Simulation summary

Task: estimate the r²SCAN result for Mn₃GeC [#221].
Answer: cell volume per atom 12.8 Å³ per atom
In experiments on Mn3GeC (I4/mcm), the volume is 11.68 Å³/atom (diffraction).

Task: estimate the HSE06 result for NaLi₃O₂ [#206].
Answer: computed minimum vertical gap between the valence and conduction bands 5.48 eV